Measurements on unstrained AlN (P63mc) find a volume of 10.43 Å³/atom (diffraction). With MEAM (force field), we obtain for zinc-blende aluminum nitride (-1% [110] uniaxial strain) a mean atomic volume of 10.4 Å3/atom. With r²SCAN, we obtain for HfNbZnC (P-3m1) a mean atomic volume of 15.4 Å3/atom. With r²SCAN+SOC, we obtain for Au2Zn3 (P-3m1) a calculated electronic band gap of 0.00 eV. With DFT-LDA, we obtain for AgAlSiS4 (I-4) ((001)-plane biaxial strain: +1%) a strain energy of 0.502 meV/atom and an average of the two in-plane principal stresses (tension taken as positive) of 0.386 GPa. With r²SCAN, we obtain for ordered MgSe0.5Te0.5 (P4/mmm) (+1.12% shear deformation between [100] and [001]) a calculated minimum vertical band gap of 1.471 eV. With TASK, we obtain for PdAl2F6 (Fm-3m) an electron effective mass of 2.37 m₀. Calculations on Na3Ta2NbO9 (Cmmm) with HSE yield a formation energy of -2.67 eV atom⁻¹. With PET-OMat-S (machine-learned potential), we obtain for Cu2ZrSe3 (C2/m) (remark: without LO-TO splitting) a highest-frequency Γ mode without LO–TO splitting of 264 cm-1. With BLYP, we obtain for PbAl2SnO6 (Amm2) (remark: doubtful) a hole effective mass (harmonic mean over directions) of 1.311 m₀. With r²SCAN+D3(BJ), we obtain for Li2RaSnSe4 (I-42m) a static dielectric constant of 9.3. Calculations on LaNiIn2Si (Imm2) with HISS yield a mean atomic volume of 21.1 Å3/atom. Calculations on NbPdGa (Fmm2) with r²SCAN yield an a-axis lattice constant of 4.108 Å, a b lattice parameter of 4.111 Å, a c of 11.01 Å, a calculated density of 9.607 g/cm³, an average nearest-neighbor distance of 2.668 Å and a Nb–neighbour distance averaged over the 12 closest atoms of 2.856 Å. With HSE, we obtain for Pb2SeTe (P4/nmm) (+0.8% biaxial strain in the (001) plane) a lowest Γ-point phonon frequency excluding acoustic modes (imaginary reported as negative) of -50.54 cm-1. Calculations on Ti4AgZn (P4/mmm) with MACE-MPA-0 (machine-learned potential) (remark: doubtful: it relaxed to a cell whose proportions differ from the given one's by over 8%) yield a mean atomic volume of 16.7 Å3/atom. In experiments on unstrained AgGaO2 (3-layer polytype, R-3m), the band gap is 2.5 eV (powder, diffuse reflectance). With HSE, we obtain for alpha-AgGaO2 (R-3m) (+6.75% shear strain between [1-100] and [11-20]) a calculated electronic band gap of 1.96 eV. Calculations on ordered Cd0.5Hg0.5C2N2SeS (C2) with GGA-PBEsol yield a mean atomic volume of 22.5 Å3/atom. With GGA-PBEsol, we obtain for TiSiC2 (R3m) (pressurized to 12 GPa) a lowest Γ-point phonon frequency excluding acoustic modes (imaginary reported as negative) of 152.4 cm-1. Calculations on Cs2LiCdF6 (I4/mmm) with r²SCAN (remark: without LO-TO splitting) yield a highest-frequency Γ mode without LO–TO splitting of 343 cm-1. With GFN1-xTB (tight binding), we obtain for 3R-molybdenum disulphide (-1% [1-100] uniaxial strain) (remark: doubtful: it relaxed to a cell whose proportions differ from the given one's by over 8%) a strain energy of 0.786 meV/atom and a uniaxial stress σ (positive in tension) of -1.406 GPa. Calculations on ordered Ta2CSi0.5Ge0.5 (P-6m2) with GGA-PBEsol yield a second-order elastic constant C33 of 337.4 GPa, a second-order elastic constant C44 of 204.9 GPa, a VRH Poisson's ratio of 0.285, a speed of sound (longitudinal, polycrystalline) of 5.488 km/s, a polycrystalline shear wave velocity of 3.011 km/s and a Debye temperature from elastic constants of 417.4 K. Calculations on BaMgB2O5 (C2) with sX-LDA yield a calculated minimum vertical band gap of 6.145 eV. Calculations on Cu2PtNiAl2 (P4mm) with GGA-PBEsol (remark: doubtful: the cell is unstable against strain in DFT) yield a second-order elastic constant C11 of 130.0 GPa, a second-order elastic constant C12 of 193.8 GPa, a second-order elastic constant C13 of 152.5 GPa, a second-order elastic constant C33 of 240.8 GPa and a second-order elastic constant C44 of 109.2 GPa. With DD-r²SCANH, we obtain for HfZrO4 (Pmn21) (+3% uniaxial strain along [100], other dimensions held) a calculated minimum vertical band gap of 5.410 eV. Calculations on YGaO2S (P4mm) with r²SCAN yield a calculated electronic band gap of 2.54 eV.